First-principles data

OFR2 predicts that Tm2CdS4 (space group Fd-3m) has a V/N of 24.0 Å^3/atom. r2SCAN0 gives CaAl2Si2O7(OH)2·H2O (space group Cmcm) a lattice parameter a of 5.790 Å, a unit-cell parameter b of 8.776 Å and a unit-cell edge length c of 13.068 Å. Measurements on it find a = 5.85, b = 8.79, c = 13.122 Å (orthorhombic room-temperature phase (Cmcm), 300 K, X-ray diffraction, on the paper's own axes).